Within HSE06, monoclinic VS3 (vanadium sulfide) (space group P21/m, monoclinic) is found to have a theoretical smallest valence-to-conduction band separation at the same k-point of 1.84 eV.
cubic intermetallic RhAl (space group P213, cubic) was studied in r2SCAN, where its V/N equals 13.7 Å³ per atom.
Within r2SCANh, W4PoTe11O48 (space group P-1) is found to have a V/N of 11.8 Å³ per atom.
Within r2SCAN+rVV10, InTe-I is found to have an E_form of -0.37 eV per atom. As measured, it has a formation enthalpy of -71.2 kJ/mol (298.15 K, direct synthesis in a calorimetric bomb).
Within r2SCAN+rVV10, NiGa2Se4 (space group P-3m1) is found to have a total magnetic moment per atom of 0.00 μB per atom.
The (10-1) surface of triclinic intermetallic Pt9Al (space group P-1, triclinic) was studied in r2SCAN, where its E_vac − E_F equals 5.32 eV.
monoclinic Nb11VB23H (space group Cm, monoclinic) was studied in r2SCAN, where its total magnetic moment per atom equals 0.00 μB per atom.
monoclinic Ga2AlTe3 (gallium aluminum telluride) (space group C2/m, monoclinic) was studied in r2SCAN+rVV10, where its total magnetic moment per atom equals 0.00 μB per atom.
NaMgAl3TiSi2O12 (space group C2) was studied in r2SCAN, where its V/N equals 11.2 Å³ per atom.
LiHfGeTaO6 (space group R3m) was studied in r2SCAN, where its E_form equals -2.71 eV per atom.
tetragonal LuMnVO4 (lutetium manganese vanadium oxide) (space group P4122, tetragonal) was studied in r2SCAN, where its shear modulus G equals 58 GPa and its E-modulus equals 155 GPa.
tetragonal Ti17O32 (titanium oxide) (space group I-4m2, tetragonal) was studied in r2SCAN (remark: the magnetic order is undecided), where its maximum local moment m_max equals 0.53 Bohr magnetons, its net magnetization equals 0.00 T, its unsigned degree of spin polarisation at E_F equals 50 % and its magnetic energy difference ΔE = E_other − E_FM (lowest-energy other order) equals 2 meV per magnetic atom.
Within HSE06, triclinic CaMgMo6S8 (calcium magnesium molybdenum sulfide) (space group P1, triclinic) is found to have a theoretical smallest valence-to-conduction band separation at the same k-point of 2.01 eV and a theoretical electronic band gap E_g with SOC included of 1.83 eV.
Within r2SCAN+rVV10, Ge3Si (space group P3m1) is found to have a V/N of 21.8 Å³ per atom.
Within r2SCAN, SmCu2Si2 (space group I4/mmm) is found to have a shear modulus G of 80 GPa and an E-modulus of 198 GPa.
Tm2BeO4 (space group Pnma) was studied in r2SCAN, where its E_ST(h⁺) equals 0.66 eV and its energy of the self-trapped hole level above the valence band maximum equals 1.95 eV.
Within r2SCAN, trigonal Mg18Mo18N35 (magnesium molybdenum nitride) (space group P3m1, trigonal) (spin-paired calculation) is found to have a mass density of 6.36 g/cm^3, a cohesive energy (E_coh) of 5.25 eV per atom and an electronic DOS g(E_F) of 0.183 per eV per atom.
Pr9In2As8 (space group R-3m) was studied in r2SCAN+rVV10 (remark: 4f moments left out), where its total magnetic moment per atom equals 0.00 μB per atom.
Within r2SCAN, the (601) surface of Ti3O (space group Pmma) is found to have a surface energy per unit area of 2.23 J m⁻².
triclinic ordered ZnSn0.0625Si0.9375N2 (space group P1, triclinic) (start: r²SCAN, carriers: electrons) was studied in G0W0 from r2SCAN, with spin-orbit coupling where it matters, averaged at 300 K, where its average electron effective mass (G0W0) equals 0.33 m_0.
The (021) surface of orthorhombic intermetallic Y2OsPtAl2 (space group Pmc21, orthorhombic) was studied in r2SCAN, where its surface energy per unit area equals 1.50 J m⁻².
tetragonal BaTaN2 (barium tantalum nitride) (space group P4/nmm, tetragonal) was studied in r2SCAN+rVV10, where its total magnetic moment per atom equals 0.00 μB per atom.
trigonal Al3GeSeS (space group P3m1, trigonal) was studied in r2SCAN, where its mass density equals 3.09 g/cm^3, its cohesive energy (E_coh) equals 3.88 eV per atom and its electronic DOS g(E_F) equals 0.168 per eV per atom.
Within r2SCAN+rVV10, tetragonal Be3Si3B2As8 (space group P-4, tetragonal) is found to have a total magnetic moment per atom of 0.00 μB per atom.